Calculated properties

Task: estimate the DFT-PBEsol result for ScInGa2O6 (space group P-3m1, trigonal) (biaxially strained by -3% in the (10-10) plane) (remark: without LO-TO splitting).
Answer: ω_max(Γ) 715 cm-1

Q: What does PET-MAD-S 1.6 (machine-learned potential) give for Li3In2Bi2 (space group C2/m) (remark: without LO-TO splitting)?
A: The ω_max(Γ) is 368 cm-1.

Q: What does DFT-PBE give for lithium zinc thiophosphate (space group I-4, tetragonal) (pressure: 1 GPa) (remark: without LO-TO splitting)?
A: The ω_max(Γ) is 534 cm-1.

Task: estimate the DFT-r2SCAN result for Ge2Si (space group I-4m2) (+1% biaxial strain in the (001) plane) (remark: without LO-TO splitting).
Answer: ω_max(Γ) 403 cm-1

Q: What does DFT-PBEsol give for ThPd2Si2 (space group I4/mmm) (+0.8% biaxial strain in the (001) plane) (remark: without LO-TO splitting)?
A: The ω_max(Γ) is 420 cm-1.

Q: What does r²SCAN+D3(BJ) give for W2SSeTe2 (space group P3m1, trigonal) (biaxially strained by -1.5% in the (0001) plane) (remark: without LO-TO splitting)?
A: The ω_max(Γ) is 403 cm-1.

When Ag2O (Pn-3m) is measured, the highest zone-centre phonon is 540 cm⁻¹ (powder, 300 K, far-infrared absorption).
Q: What does DFT-PBEsol give for cubic silver oxide (remark: without LO-TO splitting)?
A: The ω_max(Γ) is 566 cm-1.

Task: estimate the MACE-MPA-0 (machine-learned potential) result for Sr2HfNbO6 (space group Pmmm, orthorhombic) (remark: without LO-TO splitting).
Answer: ω_max(Γ) 689 cm-1